Calculated properties

* La2Cu3Sn6 in I4mm, tetragonal: DFT (PBEsol) density of states within about 0.4 eV of the Fermi energy 0.387 states/eV per atom
* FeCo4In5 in P4/mmm, tetragonal: DFT (PBEsol) density 9.748 g/cm3, mean nearest-neighbour (NN) spacing 2.668 Å, unit-cell parameter a 3.056 Å, c 15.79 Å, ⟨d_NN⟩ (In site, 8-fold coordination) 2.677 Å
* CoPd2 in Immm: DFT-LDA orbital magnetic moment of the most magnetic element 0.101 μ_B
* BiAlCl6 in R-3, rhombohedral: r2SCAN meta-GGA (remark: doubtful) directionally averaged hole effective mass (harmonic mean) 1.414 m0
* C10H6Te2 in P-1, triclinic, -1.2% biaxial strain in the (001) plane: rVV10 volume 12.4 Å3/atom [experimental value: unstrained C10H6Te2 (P-1): volume = 13.11 Å³/atom (298 K, diffraction)]
* MgZn5S5Se in P3m1, trigonal: DFT-LDA E_form -0.93 eV per atom
* Sc2CoGaGe in C2/m: BEEF-vdW density of states within about 0.2 eV of the Fermi energy 0.685 states/eV per atom
* Ti2SiCrC4 in P3m1, trigonal: r2SCAN meta-GGA total magnetic moment per atom 0.25 Bohr magnetons per atom
* Hf4SnS7Se3 in P3m1, trigonal, +2.4% uniaxial strain along [11-20]: HSE06+D3 average strain perpendicular to the loading direction -0.446 %
* Sr4IrAg3 in R-3m, rhombohedral: HSE06 hybrid DFT E_form -0.16 eV per atom
* In2GaPBi2 in I-4m2, tetragonal, on the lattice of In2GaPSb2: r2SCAN meta-GGA elastic stiffness c44 31.14 GPa, Poisson's ratio (Hill) 0.325, v_L (polycrystal) 3.639 km/s, shear sound speed (polycrystalline) 1.853 km/s, Debye temperature from elastic constants 199.4 K
* Sc4FeAl3 in P4/mmm: revTPSS density of states within about 0.2 eV of the Fermi energy 0.350 states/eV per atom